We ran HSE06+D3 on montebrasite (LiAl(PO4)(OH)) and found that its calculated smallest direct gap is 8.19 eV.
We ran HISS on Cu2CoSnS4 (I-42m) (on the r2SCAN structure) and found that its calculated smallest direct gap is 2.00 eV.
When CsSc(SeO3)2 (Pnma) is calculated with rVV10, the calculated smallest direct gap is 4.06 eV. Experiment gives CsSc(SeO3)2 (Pnma) an optical gap of 5.2 eV (298 K, UV-vis diffuse reflectance).
We ran r2SCANh on tetragonal BiOBr (P4/nmm) and found that its calculated smallest direct gap is 3.49 eV. In experiments on it, the smallest direct gap is 3.0 eV (293 K, optical absorption).